Calculated properties

## orthorhombic GeSi2O6 (C222)
PBE0 results
calculated band gap: 7.41 eV

## antiperovskite Sr3NBi
LDA results
calculated band gap: 0.25 eV
experiment: band gap = 0.89 eV (powder, diffuse reflectance)

## hexagonal Ti3Pd3GeSi2 (P-62m), (0001) biaxial strain, ε = -3.6%
SCAN results
calculated band gap: 0.00 eV

## rhombohedral cadmium zirconate (R3c)
r2SCAN results
calculated band gap: 3.21 eV